First-principles data

[DFT (r2SCAN)] cubic CoVSi in F4̄3m, cubic (remark: doubtful: it includes the strain energy of another functional's geometry): ΔEf = -0.54 eV/atom
[GW (G₀W₀@LDA)] 1T-tin diselenide, +2% (0001) biaxial strain, out-of-plane dimension fixed: computed band gap = 0.61 eV [expt.: SnSe2 (P-3m1): band gap 1.0 eV (n-type)]
[HSE06@PBE] Al2PAs in P-4m2: computed lowest direct bandgap = 2.124 eV
[SevenNet-0 (machine-learned potential)] cubic cobalt disulfide in Pa3̄, cubic: ΔEf = -0.35 eV/atom [expt.: formation enthalpy -153.2 kJ/mol (298 K)]
[DFT (PBE)] Sr2MnCrO6 in P4/mmm: net spin moment = 0.50 μB per atom
[PET-OMat-S (machine-learned potential)] orthorhombic MoTa in Cmmm, orthorhombic: volume = 16.9 A^3/atom
[MACE-MPA-0 (machine-learned potential)] pyrochlore Lu2Zr2O7 in Fd-3m: polycrystalline longitudinal sound velocity = 6.137 km/s, polycrystalline transverse sound velocity = 3.409 km/s, θD from elastic constants = 480.9 K
[PBE+D3] orthorhombic Al₃Ga₂AsSb₄ in Imm2, orthorhombic: effective mass of electrons = 0.15 mₑ
[hybrid DFT (HSE06)] tetragonal FeIn₂F₄ in I4/mmm, tetragonal: computed band gap = 0.00 eV
[EAM (force field)] TaCo3 in R-3m: volume = 12.3 A^3/atom [expt.: volume 12.21 Å³/atom (diffraction)]
[rev-vdW-DF2] PbGeCO in P3m1: volumetric mass density = 7.840 g/cm³, average nearest-neighbor distance ⟨dNN⟩ = 2.064 Å, a-axis length = 3.330 Å, unit cell dimension c = 6.789 Å, avg. NN distance at the Ge site (4 neighbors) = 1.961 Å
[DFT-LDA] tetragonal CuLuSSe in I4₁md, tetragonal: computed band gap = 0.84 eV
[DFT-LDA] cubic Ge₂HfTiO₆ in Fm3̄m, cubic: volume = 12.0 A^3/atom
[DFT (PBEsol)] B2 NiMn in Pm3̄m, cubic, (110)-plane biaxial strain: -1.2% (remark: not the ground state): density of states within about 0.4 eV of the Fermi energy = 0.845 states/eV per atom, largest local spin magnetic moment μ_spin = 3.255 μB
[LDA (VWN)] rhombohedral TaSiC₂ in R3m, rhombohedral: density of states within about 0.2 eV of the Fermi energy = 0.394 states/eV per atom, ⟨vF⟩ = 3.684 10⁵ m/s
[DFT (PBEsol)] rhombohedral ordered AlSb₀.₈As₀.₂ in R3m, rhombohedral: ΔEf = -0.15 eV/atom